We ran r²SCAN+rVV10 on WFeSn (space group F-43m) and found that its V/N is 16.5 A^3/atom.
When K2TaTcN4 (space group P21, #4) is calculated with r²SCAN+rVV10, the V/N is 17.9 A^3/atom.
We ran DFT-r2SCAN on Sr8Fe3N8 (space group C2/m, #12) and found that its V/N is 18.8 A^3/atom. Experiment gives it a volume of 18.96 Å³/atom (295 K, diffraction).
We ran DFT-r2SCAN on AgSO4 (space group C2/c) and found that its V/N is 13.9 A^3/atom.
We ran DFT-r2SCAN on GdTaN2 (space group P63/mmc) and found that its V/N is 12.3 A^3/atom.
When Mg2ScAlSe5 (space group P-3m1) is calculated with r²SCAN+rVV10, the V/N is 22.8 A^3/atom.
We ran r²SCAN+rVV10 on Rb2NaRuCl6 (space group P-3m1, #164) and found that its V/N is 26.8 A^3/atom.
We ran r²SCAN+U on Cs2CoAl2O5 (space group R-3m) and found that its V/N is 22.7 A^3/atom.
When Ta4V8H5 (space group P-6m2, #187) is calculated with DFT-r2SCAN, the V/N is 11.4 A^3/atom.
When AgCuTiCl6 (space group R3) is calculated with DFT-HSE06, the V/N is 27.2 A^3/atom.
When CsSnI3 (space group Cmcm) is calculated with r²SCAN+rVV10, the V/N is 43.6 A^3/atom. As measured, CsSnI3 (Pnma) has a volume of 43.59 Å³/atom (300 K, diffraction).
We ran DFT-r2SCAN on Co2NiSi (space group F-43m, #216) and found that its V/N is 10.8 A^3/atom.